WNi2 (Cmcm) / PBEsol / intrinsic resistivity at 300 K: 17.3 micro-ohm cm
Hf2Ge (I4/mcm), +1.5% uniaxial strain along [100] / r²SCAN / intrinsic resistivity at 300 K: 23.9 micro-ohm cm [observed: unstrained Hf2Ge (I4/mcm): resistivity = 40 μΩ cm (polycrystal, 293 K, four-probe)]